According to r2SCAN+rVV10, BaLa2ZnTe5 (space group I4/mcm) has a net magnetization of 0.0 μB per atom.

At the r2SCAN+rVV10 level, Rb2LaSb4O12F (space group C2/m) shows a cell volume per atom of 17 Å³/atom.

Experimentally, Y2Mo4O15 (P21/c) has a volume of 15.79 Å³/atom (293 K, diffraction). According to DFT (r2SCAN), Y2Mo4O15 (space group P21/c) has a cell volume per atom of 16 Å³/atom.

According to RPBE, LaIr2B2(111) (space group Fddd) has a DFT (RPBE) adsorption energy for C* of 2.22 eV.

According to r2SCAN+rVV10, V14Mo14O76Te (space group R3) has a cell volume per atom of 14 Å³/atom.

At the DFT (r2SCAN) level, the (111) surface of Li5IrPd4In6 (space group F-43m) shows a r2SCAN molecular adsorption energy of CH4 of -0.23 eV.

According to hybrid DFT (HSE06), Cs4Sr(SH)3(SeH)3 (space group R3c) has a calculated smallest direct band-gap energy Eg,dir of 4.08 eV and a mass per unit volume of 3.11 g/cm3.

At the DFT (r2SCAN) level, Sc2TeO6 (space group P321) shows a cell volume per atom of 12 Å³/atom.

At the DFT (r2SCAN) level, the (11-20) face of La7Ti8Sb8O45(BO3) (space group P3) shows a surface energy γ of 1.1 J m⁻².

According to derived from HSE06, and from the study of self-trapping (r2SCAN, with the carrier's self-interaction removed), with any spin-orbit correction, LiSc8(NH)(NH2)3F20 (space group P1) has a calculated band gap (including any spin-orbit correction) minus the self-trapped hole level depth of 1.87 eV.

According to rev-vdW-DF2, PtAl2Se4 (space group P-3m1) has a net magnetization of 0.0 μB per atom.

According to DFT (r2SCAN), neutral V_O in LaCu3Ti4O12 (space group Im-3) (O-rich) has an energy of formation of 4.2 eV.

According to r2SCAN+rVV10, NiRhBi4 (space group P21/c) has a rigidity modulus of 30 GPa and an E-modulus of 80 GPa.

According to DFT (r2SCAN), Eu2B2O5(001) (space group P21/c) has an IP of 1.6 eV.

At the DFT (r2SCAN) level, Sc2CuAs(111) (space group Cmcm) shows a workfunction of 3.8 eV.

According to DFT (r2SCAN), MgNiIr4Zn2(101) (space group Pmm2) has a surface energy γ of 1.8 J m⁻².